Computed values

With HSE12s+SOC, we obtain for In3Al2As3Sb2 (space group R3m) (+3% biaxial strain in the (10-10) plane, other dimensions held) an E_strain of 20.97 meV atom⁻¹ and a mean in-plane stress σ_∥ (positive = tensile) of 3.670 GPa.
With DFT (LDA), we obtain for Co3PtSi8 (space group Pm-3m) a volume per atom of 13 Å³/atom.
Calculations on GaPSe4 (space group P-42c) with PET-OMat-S+D3(BJ) (machine-learned potential) (remark: doubtful: it relaxed to a cell whose proportions differ from the given one's by over 8%) yield a single-crystal elastic constant C44 of 20.88 GPa and a polycrystalline Poisson's ratio ν (Hill average) of 0.240.
Calculations on SrAuZnGa (space group R3m) with WC yield a volume per atom of 23 Å³/atom.
Calculations on Au2Ga2Se3S (space group Cm) with DFT-PBEsol yield an average electronic part of the relative permittivity of 7.973 and a long-wavelength index of refraction (isotropic average) of 2.824.
In the lab, CsN3 (I4/mcm) shows a bulk modulus of 18 GPa. Calculations on CsN3 (space group R-3m) with PET-MAD-S 1.6 (machine-learned potential) yield a bulk modulus B of 12 GPa.
Calculations on CsKRb2Mg4P4 (space group I4mm) (+2% biaxial strain in the (100) plane) with GW (G0W0 from r2SCAN) yield a calculated electronic band gap of 2.4 eV.
Calculations on NbPt2 (space group Immm) with optB86b-vdW yield an electronic density of states near the Fermi level (within about 0.2 eV) of 0.561 states/eV per atom and an average band velocity magnitude at E_F of 6.065 10⁵ m/s.
With r2SCAN+SOC, we obtain for Hf3TiCN3 (space group Immm) a ΔH_f of -1.7 eV atom⁻¹.
Calculations on TaW (space group P4/nmm) with DFT-r2SCAN yield a bulk modulus B of 254 GPa.
With DFT (LDA), we obtain for NaHTe (space group P2_1/m) (remark: without LO-TO splitting) a highest Γ-point phonon frequency of 1934 cm⁻¹.
Calculations on Cd3ZnSe3Te (space group P3m1) with PET-MAD-S 1.6 (machine-learned potential) yield a single-crystal elastic constant C44 of 12.47 GPa, a polycrystalline Poisson's ratio ν (Hill average) of 0.346, a v_L (polycrystal) of 3.530 km/s, a S-wave velocity of the polycrystalline material of 1.715 km/s and an elastic-constant Debye temperature T_D of 187.2 K.
With WC, we obtain for Ir2Co4AlGa5 (space group I4/mmm) a magnetic moment per atom of 0.1 μB/atom.
With r2SCAN+D3(BJ), we obtain for Y2Ge2O7 (space group C2/m) a ΔH_f of -2.9 eV atom⁻¹.
Calculations on Sr3Ca3GeO8 (space group C2/m) with DFT (LDA) yield a calculated minimum vertical band gap of 2.035 eV.
With DFT-HSE06, we obtain for Sr3AsFBr2 (space group P4/mmm) a bulk modulus B of 33 GPa.
With MACE-MPA-0 (machine-learned potential), we obtain for BaMoF6 (space group R-3m) a lowest zone-centre optic mode frequency (negative when imaginary) of 39.14 cm⁻¹.
With mBEEF, we obtain for TaTiW6 (space group P4/mmm) (remark: doubtful) an electronic density of states near the Fermi level (within about 0.2 eV) of 0.505 states/eV per atom.
Calculations on CsHgInCl6 (space group P312) with HSE12 yield a calculated minimum vertical band gap of 4.642 eV.
Calculations on Tl2CdZnF6 (space group P4/mmm) (pressurized to 2 GPa) with DFT (LDA) yield a volume per atom of 14 Å³/atom.
Calculations on AuGaSSe (space group I2_12_12_1) (using the AgGaSSe cell parameters) with HISS yield a calculated minimum vertical band gap of 1.167 eV.
Calculations on GaAl2B2N5 (space group Imm2) with DFT (LDA) yield a volume per atom of 8 Å³/atom.
Calculations on CsTiO6Br (space group P312) with MACE-MPA-0 (machine-learned potential) (remark: without LO-TO splitting) yield a highest Γ-point phonon frequency of 621 cm⁻¹.
With DFT-HSE06, we obtain for YNi3Au2 (space group P6/mmm) a calculated electronic band gap of 0.0 eV.
Calculations on HgZn3S2Te2 (space group R3m) with PET-OMat-S (machine-learned potential) yield a bulk modulus B of 46 GPa.
Calculations on Nb3B4 (space group Immm) (-0.8% biaxial strain in the (100) plane) with DFT-r2SCAN yield a lowest zone-centre optic mode frequency (negative when imaginary) of 198.7 cm⁻¹.
Calculations on Pt2SSe (space group P-4m2) (-3% [110] uniaxial strain, lateral dimensions fixed) with DFT-HSE06 yield a lowest zone-centre optic mode frequency (negative when imaginary) of 104.0 cm⁻¹.
Calculations on SnPt2S6 (space group C2/m) with HSE06+D3(BJ) yield a calculated electronic band gap of 1.7 eV.
Calculations on BaNiF6 (space group R-3m) (+2% uniaxial strain parallel to [1-100]) with DFT-r2SCAN yield an ε_s of 8.
With rVV10, we obtain for HfS3 (space group P2_1/m) a volume per atom of 21 Å³/atom.
With r2SCAN+D3(BJ), we obtain for Ba2AlBiO6 (space group Fm-3m) a volume per atom of 13 Å³/atom.
When unstrained Fe2CoSi (F-43m) is measured, the saturation moment per atom is 1.22 μB (polycrystal, 5 K, SQUID magnetometry at 5 T). With DFT-r2SCAN, we obtain for inverse Heusler Fe2CoSi (under biaxial strain of -0.75% in the (001) plane) a magnetic moment per atom of 1.3 μB/atom.